Simulation summary

Compound	Symmetry	System	Theory	Cell volume per atom [Å^3/atom]	observed
cesium hafnium chloride	Fm-3m	-	DFT (LDA)	27.6	-
GaAl4As3N2	R3m	-	DFT (LDA)	17.2	-
chalcopyrite zinc tin nitride	I-42d	-	DFT (r2SCAN)	13.5	-
IrPt2	P-3m1	-	DFT (PBEsol)	14.7	-
orthorhombic tridymite (silica)	C222_1	-2% biaxial strain in the (100) plane	hybrid DFT (HSE06)	14.7	unstrained SiO2 (C2221): volume = 15.08 Å³/atom (diffraction)
YSc3Al4Pb4	Cm	-	SevenNet-0 (machine-learned potential)	23.5	-
ScCo2Pb	Fm-3m	-	r²SCAN+rVV10	15.4	-
RhCu	Pm-3m	-	MACE-MPA-0 (machine-learned potential)	13.2	-
Ti4Se5Te3	P3m1	-	r²SCAN+rVV10	24.3	-
BaZn3Si	R3m	-	DFT (r2SCAN)	23.0	-
HgCd2Te3	Pmn2_1	-	hybrid DFT (HSE06)	35.3	-
V2MoO8	Cmm2	+1% biaxial strain in the (001) plane	DFT (PBEsol)	13.0	unstrained V2MoO8 (Cmm2): volume = 13.18 Å³/atom (diffraction)
NaBrF2	P6_3/mmc	-0.5% uniaxial strain along [0001]	DFT (PBEsol)	18.3	-
MgAg2Al2	C2/m	at 4.5 GPa	DFT (LDA)	16.0	-
TaNO	C2/m	-	r²SCAN+D3(BJ)	13.4	volume = 13.51 Å³/atom (diffraction)
Hf2C	R-3m	-	PET-OMAD-S (machine-learned potential)	16.2	-